Calculated properties

1. LiBiO2 (space group P63/mmc): SevenNet-l3i5 (machine-learned potential) volume 17.5 Å³ per atom; vs expt.: LiBiO2 (Ibam): volume 14.51 Å³/atom (diffraction)
2. ZrTiO4 (space group P-4m2): DFT-PBEsol computed band gap 2.39 eV; vs expt.: ZrTiO4 (alloy, Pbcn): band gap 3.65 eV (diffuse reflectance at room temperature)
3. CuNbP2 (space group R-3m, No. 166): DFT-PBEsol density of states within about 0.2 eV of the Fermi level 0.379 states/eV per atom, mean Fermi velocity 4.581 10⁵ m/s
4. WNbCo6 (space group P4/mmm, No. 123): PET-OMat-S (machine-learned potential) bulk modulus 224 GPa
5. BaSrZr2O6 (space group Fm-3m, No. 225), under biaxial strain of -2.4% in the (001) plane: rigid-ion Morse (force field) volume 14.0 Å³ per atom
6. Zn3SSeTe (space group P3m1, No. 156), under biaxial strain of -1.5% in the (0001) plane: HSE06@PBE computed band gap 1.05 eV
7. ZrTi3O8 (space group P2, No. 3), under uniaxial strain of -0.8% in the [001] direction: DFT (r2SCAN) longest distance from O to its first shell of neighbours 2.211 Å, mean transverse strain 0.250 %
8. willemite-II Si3N4 (space group I-43d, No. 220): DFT (LDA) mean electronic relative permittivity 4.729; vs expt.: Si3N4 (amorphous): electronic permittivity 4.2
9. Rb3CuO2 (space group R-3c), +2.25% shear strain between [0001] and [11-20]: DFT-PBE (remark: doubtful) shear stress 0.207 GPa
10. PbLa2Cu2O6 (space group I4/mmm): SevenNet-0 (machine-learned potential) (remark: without LO-TO splitting) highest zone-center phonon 546 cm⁻¹
11. LaBiGa2O6 (space group P4/mmm, No. 123): SevenNet-0 (machine-learned potential) formation energy -1.99 eV per atom
12. Pt2CoNi (space group P2/m, No. 10): SevenNet-l3i5 (machine-learned potential) lowest optical phonon at the zone centre (negative if imaginary) 28.06 cm⁻¹
13. Sn2GeSiO8 (space group P2/m), -1% biaxial strain in the (001) plane: DFT-PBEsol computed smallest direct gap 1.562 eV
14. B1 LaAs, (110) plane strained biaxially by -1.5%, remaining dimensions unchanged: DFT-PBE energy relative to the unstrained cell 7.131 meV/atom, mean in-plane stress, positive in tension -2.506 GPa
15. HgMnSSe (space group R3m, No. 160): PET-OMat-S (machine-learned potential) formation energy -0.41 eV per atom
16. RuFe3C4 (space group R3, No. 146): PET-OMat-S (machine-learned potential) shear modulus (Hill average) 116.0 GPa, Young's modulus (Hill average) 291.6 GPa, elastic constant C11 388.4 GPa, elastic constant C12 117.1 GPa, elastic constant C13 77.88 GPa, elastic constant C33 481.7 GPa
17. rock-salt KCl (space group Fm-3m): PBE+D3(BJ) Poisson's ratio (Hill average) 0.281, longitudinal speed of sound in a polycrystal 4.229 km/s, transverse speed of sound in a polycrystal 2.334 km/s, elastic Debye temperature 247.9 K; vs expt.: Poisson's ratio 0.27 (cubic, polycrystal, 293 K), longitudinal speed of sound 3.88 km/s (sylvite, isotropic polycrystal average), transverse speed of sound 2.196 km/s (rock salt, single crystal, 298 K, Hill average of single-crystal elastic constants, ultrasonic pulse), Debye temperature 235 K (limit as T approaches 0 K)
18. Rb2Zn3GeAs4 (space group C222), -1% biaxial strain in the (001) plane: DFT-PBEsol lattice constant a 5.698 Å, lattice constant b 14.41 Å, lattice constant c 5.796 Å, density 5.160 g/cm³, mean distance to the nearest neighbour 2.718 Å, shortest distance from Zn to its first shell of neighbours 2.543 Å
19. Pb3SnS2Se2 (space group Pmmm, No. 47), under uniaxial strain of -3% in the [100] direction: WC computed band gap 0.00 eV
20. Hg3STe2 (space group P3m1, No. 156), under uniaxial strain of +1.5% in the [0001] direction: DFT-PBEsol volume 31.7 Å³ per atom
21. GeSi2 (space group C2/m, No. 12), under biaxial strain of -4.5% in the (001) plane: SevenNet-0 (machine-learned potential) energy relative to the unstrained cell 40.53 meV/atom, mean in-plane stress, positive in tension -6.791 GPa
22. Cd2Zn2S3Se (space group P3m1, No. 156), in the Mg2Zn2S3Se lattice: PET-OMat-S (machine-learned potential) (remark: without LO-TO splitting) highest zone-center phonon 340 cm⁻¹
23. Hf2ZrNbO8 (space group Pmm2), +2.4% uniaxial strain along [001], other dimensions held: DFT-PBEsol mean distance to the nearest neighbour 2.049 Å, shortest distance from Zr to its first shell of neighbours 2.062 Å, longest distance from Zr to its first shell of neighbours 2.064 Å
24. SrFeCO2 (space group P4/mmm, No. 123): SevenNet-0 (machine-learned potential) volume 11.8 Å³ per atom